Simulation summary

| Formula | Symmetry | Case | Method | Remark | Computed band gap [eV] | observed |
|---|---|---|---|---|---|---|
| ZrPbO3 | R-3 | - | MS1 | - | 3.1 | - |
| Cu4Ag3Rh | P2/m | +0.8% biaxial strain in the (001) plane | HSE06 | - | 0.0 | - |
| Ca3Au2Zn2Sb4 | P-3m1 | - | PBEsol | - | 0.0 | - |
| Cu2ZnSiTe3S | Pc | - | HSE06 | - | 1.3 | - |
| Pt3PdZr4Ge4 | Pm | - | PBEsol | - | 0.0 | - |
| Ni4Ti3 | I4/mmm | - | rMS-RPBEl | - | 0.0 | - |
| Mn3STe2 | P3m1 | - | HSE06 | doubtful | 0.9 | - |
| spinel Co2NiS4 | - | -1% biaxial strain in the (001) plane | PBEsol | - | 0.0 | unstrained Co2NiS4 (spinel, Fd-3m): band gap 0 eV (metallic, no gap) |
| PdRb2H6 | Fm-3m | -0.5% biaxial strain in the (001) plane | LDA+SOC | - | 3.1 | - |
| Nb4V2Mo3 | P-3m1 | +2% biaxial strain in the (0001) plane, other dimensions held | OFR2 | - | 0.0 | - |
| Au2CuSbS4 | I-42m | - | PBEsol | - | 0.0 | - |
| CoIrScGe | F-43m | - | SCAN+rVV10 | - | 0.0 | - |
| MgS | P3m1 | - | HSE06 | - | 4.5 | - |
| Sn3TaSe8 | P-3m1 | - | LDA | - | 0.0 | - |
| PdPt3Se8 | R-3 | +2.4% biaxial strain in the (0001) plane, other dimensions held | GFN1-xTB (tight binding) | - | 0.0 | - |
| CoPd5 | Cmmm | spins parallel | r²SCAN-L | - | 0.0 | - |
| Pb4BaTe5 | Immm | - | SCAN | - | 1.3 | - |
| Zn4CdMgTe6 | P3m1 | - | evGW@r²SCAN | - | 2.3 | - |
| HI | Pnma | - | DD-RSH-CAM | - | 6.4 | - |
| ordered In0.25Al0.75P | P-4m2 | - | GW (G0W0@PBE) | - | 2.2 | - |
| TaSe2 | R-3m | - | HSEsol | - | 0.0 | TaSe2 (P63/mmc): band gap 0 eV (a metal, no gap) |
| Fe7Hf2 | C2/m | +1.12% shear strain between [100] and [010] | r2SCAN | - | 0.0 | - |
| C10H10Cl4N2Pt | C2/m | at 2 GPa | HSE06+D3(BJ) | - | 2.1 | - |
| PdPtRhCr | P4mm | +3% biaxial strain in the (100) plane | HSE06 | - | 0.0 | - |
| Y5AgSe8 | I-4 | +2.25% shear strain between [001] and [100] | PBEsol | - | 1.4 | - |
| PdZnLa4N4 | Cmmm | - | HSE03 | - | 0.0 | - |
| Sc4P3S | Cmmm | +1.6% biaxial strain in the (100) plane, other dimensions held | HSE06 | - | 0.0 | - |
| C10H10F4N2Pt | C2/m | - | evGW0@r²SCAN | - | 3.2 | - |
| Fe6In2SnPb3 | Imm2 | at 6 GPa | HSE12 | not the ground state | 0.0 | - |
| Li2O | Pnma | at 8 GPa | LDA | - | 6.6 | Li2O (Fm-3m) at ambient pressure: band gap 8.0 eV (single crystal) |
| Nb2Co4Pt3 | P-3m1 | - | PBEsol+DMFT | - | 0.0 | - |
| Pd2Cu3In2 | C2/m | - | LDA | - | 0.0 | - |